Calculated properties

ordered MoS₁.₅Se₀.₂₅Te₀.₂₅ (space group Pm), under an applied pressure of 8 GPa | GW (G0W0@PBE) | calculated smallest direct gap 1.341 eV
cubic double perovskite barium yttrium tantalate, under an applied pressure of 2.5 GPa | DFT (PBEsol) | calculated smallest direct gap 3.441 eV; vs experiment: Ba2YTaO6 (Fm-3m) at ambient pressure: band gap = 4.6 eV (powder, diffuse reflectance)
Sr2AlNbO6 (space group P4/mmm), -0.75% uniaxial strain along [100] | DFT (PBEsol) | calculated smallest direct gap 1.100 eV
Mg₂O₆SnTi (space group R3), -3.6% biaxial strain in (101̄0), no Poisson relaxation | LDA+U | calculated smallest direct gap 3.455 eV
Ga4Se3S (space group Pm) | GW (G0W0@PBE) | calculated smallest direct gap 1.874 eV
layered hexagonal aluminum nitride | WC | calculated smallest direct gap 3.356 eV; vs experiment: AlN (F-43m): smallest direct gap = 5.93 eV (film, spectroscopic ellipsometry)
In2AlN3 (space group C2/m) | DFT-LDA | calculated smallest direct gap 1.028 eV
wurtzite MgS (space group P63mc) | PBE0 | calculated smallest direct gap 5.130 eV